First-principles data

Formula, Space group, Case, experiment, Method, Remark, Result
Sr2ZrO4, Pbam, -0.5% biaxial strain in the (010) plane, -, DFT (PBE), -, electron effective mass m* 0.73 m_0
Ga3In2N5, "C2, #5", -2% strain applied along the [010] axis, -, GFN1-xTB (tight binding), -, volume 14.3 Å^3/atom
AlLuO3, "C2/m, #12", external pressure of 2 GPa, -, DFT (PBE), -, d_max from O to its first coordination shell 2.387 Å; volumetric strain -1.440 %
NbNi2Sc, "Pm, #6", +1.2% strain applied along the [100] axis, -, DFT (PBEsol), -, lattice parameter a 3.026 Å; b-axis lattice constant 4.078 Å; lattice constant c 5.024 Å; crystal density 7.161 g/cm3; average nearest-neighbor distance 2.588 Å; smallest first-neighbour distance of scandium 2.588 Å
zinc blende AgBr, -, -, "AgBr (Fm-3m): hole mass = 1.71 m_e (single crystal, polaron mass; one of two values from band anisotropy, cyclotron resonance)", PBEsol+D3(BJ), -, directional harmonic mean hole mass ⟨1/mh*⟩⁻¹ 0.435 m_0
Ga2SeTe, -, "nanosheet, +1% uniaxial strain along the shortest lattice vector", -, PET-OMat-S (machine-learned potential), -, softest optical mode frequency at q = 0 (negative if unstable) 46.95 cm^-1
AsNi2Sb, "P-6m2, #187", -, -, DFT (PBE), -, volume 16.4 Å^3/atom
Na, P63/mmc, -, -, PW91, -, resistivity–mean free path product in the basal plane 14.02 10⁻¹⁶ Ω m²; ρ × λ parallel to the c axis 13.90 10⁻¹⁶ Ω m²; energy relative to bcc -2.75 meV per atom
GaO6Sr2Ta, "I4/m, #87", -3% strain applied along the [001] axis, "unstrained GaO6Sr2Ta (I4/m): a = 5.575, c = 7.895 Å (295 K, neutron powder diffraction)", DFT (PBEsol), -, lattice parameter a 5.608 Å; lattice constant c 7.697 Å; crystal density 7.160 g/cm3; average nearest-neighbor distance 2.081 Å; smallest first-neighbour distance of oxygen 1.900 Å; d_max from O to its first coordination shell 2.005 Å
AlCu2O4Sc, "P-3m1, #164", -, -, RPBE, -, volume 12.1 Å^3/atom
CdI2-type NiO2, -, -, -, PBE+D3(BJ), -, computed lowest direct bandgap 1.015 eV
CoCuInNi, "F-43m, #216", -, -, DFT (PBEsol), -, electronic density of states near the Fermi level (within about 0.2 eV) 1.421 states/eV per atom; mean magnitude of the group velocity on the Fermi surface 2.073 10⁵ m/s; electron spin polarization in an energy window around EF -68.84 %; maximum spin magnetic moment on a single atom 1.122 μ_B
Ti7NbC4, R3m, "+2.4% biaxial strain in the (10-10) plane, other dimensions held", -, DFT (PBE), -, electronic density of states near the Fermi level (within about 0.4 eV) 0.571 states/eV per atom; energy relative to the unstrained structure 14.55 meV per atom; mean in-plane stress (negative in compression) 7.260 GPa
Ge6SiSn5, "P31m, #157", +2% (0001) biaxial strain, -, PET-OMat-S (machine-learned potential), -, volume 29.4 Å^3/atom
Hg2SSe, P3m1, +1% uniaxial strain along [0001], -, Stillinger-Weber (force field), without LO-TO splitting, highest optical phonon frequency at Γ 337 cm^-1
MgO2Zn, "R-3m, #166", -, -, rev-vdW-DF2, -, crystal density 4.332 g/cm3; average nearest-neighbor distance 1.965 Å; lattice parameter a 3.404 Å; lattice constant c 27.89 Å; ⟨d⟩ from the Mg site to its 4 NNs 2.012 Å